CoNbMo2O10 (P4mm) | PET-OMat-S (machine-learned potential) (remark: without LO-TO splitting) | highest optical phonon frequency at Γ 930 cm-1
TiSiO₄ (F4̄3m) | AM05 | VRH Poisson's ratio 0.396 | longitudinal sound velocity vl (polycrystalline) 8.921 km/s | transverse wave speed cT in a polycrystalline solid 3.700 km/s | elastic-constant Debye temperature TD 453.9 K
L10 NiFe (P4/mmm), initial space group Cmmm | PET-OMat-S (machine-learned potential) | mean atomic volume 11 Å3/atom; vs expt.: volume = 11.49 Å³/atom (diffraction)
Nb (Fm-3m) | PBE | mean atomic volume 19 Å3/atom; vs expt.: Nb (Im-3m): volume = 18.56 Å³/atom (diffraction)
NiAs-type PtSn | LAK | DOS near EF (about ±0.2 eV) 0.336 states/eV per atom | avg. Fermi velocity vF 10.85 10⁵ m/s
Mn₂PCl (P4mm) | r2SCAN | magnetic moment 0.0 μ_B/atom
Mg₂CoAg (P4/mmm) | PBEsol | formation energy from the elements 0.0 eV/atom
ε-ZrH2 (I4/mmm) | PET-OMat-S (machine-learned potential) | formation energy from the elements -0.6 eV/atom; vs expt.: formation enthalpy = -169 kJ/mol (single crystal, 298 K)
Co₃Pd₂Ni₃ (Pm), (001) in-plane biaxial strain of -1% | MACE-MPA-0 (machine-learned potential) | strain energy per atom 3.003 meV per atom | mean biaxial stress (tension positive) -4.048 GPa
MoSe₂, atomically thin sheet, uniaxially strained by +1% along a shortest lattice vector | PBE | strain energy per atom 0.893 meV per atom | uniaxial stress (tension positive) 0.990 N/m
ordered W₀.₅Mo₀.₅ (Cmmm), (100) in-plane biaxial strain of +2.4% | PBEsol | mean atomic volume 16 Å3/atom
Mo4Se3S5 (Cm) | LDA | calculated energy band gap 0.8 eV
LaB₂ (P6/mmm), (112̄0) in-plane biaxial strain of +1.5% | PET-MAD-S 1.6 (machine-learned potential) | strain energy per atom 5.019 meV per atom | mean biaxial stress (tension positive) 3.724 GPa
Mg₂Co₃Ni₃C₂ (Pmmm) | LDA | DOS near EF (about ±0.2 eV) 0.577 states/eV per atom | ΔE vs. P4̄m2 order -7.182 meV per atom
ordered Sn₀.₀₆₂₅Ge₀.₀₆₂₅Si₀.₈₇₅ (P4̄2m), +3% strain applied along the [001] axis | r2SCAN | mean atomic volume 21 Å3/atom
ordered Sn₀.₁₂₅Si₀.₈₇₅ (Pmm2), using the GeSi₇ cell parameters | PBE | avg. NN distance rNN 2.350 Å | avg. NN distance at the Sn site (4 neighbors) 2.527 Å
Hf3ZrO8 (P-42m), -0.75% biaxial strain in the (001) plane | HSE06@PBE | calculated smallest valence-to-conduction band gap at the same k-point 6.560 eV
Cd₃Zn₃TeS₂Se₃ (P31m) | Stillinger-Weber (force field) | lowest Γ-point phonon frequency excluding acoustic modes (imaginary reported as negative) 80.01 cm-1
MoReSe4 (P-6m2) | rev-vdW-DF2 | mean atomic volume 20 Å3/atom
GdRu2Ge2 (I4/mmm) | PET-OMat-S (machine-learned potential) | formation energy from the elements -0.6 eV/atom
Sr2ZrHfO6 (Amm2), at 6 GPa | AM05 (remark: doubtful) | directionally averaged hole effective mass (harmonic mean) 1.235 mₑ
CuI (P4/nmm) | PET-OMAD-S+D3(BJ) (machine-learned potential) (remark: without LO-TO splitting) | highest optical phonon frequency at Γ 177 cm-1; vs expt.: CuI (zinc blende (gamma), F-43m): highest zone-centre phonon = 133.3 cm⁻¹ (single crystal, 10 K, first-order Raman scattering)
FeCr2S2Se2 (C2/m), -0.8% biaxial strain in the (001) plane | vdW-DF-C09 | magnetic moment 0.3 μ_B/atom
LiFe2ZnAs2 (Pmma), +2% biaxial strain in the (001) plane | LDA | DOS near EF (about ±0.4 eV) 0.547 states/eV per atom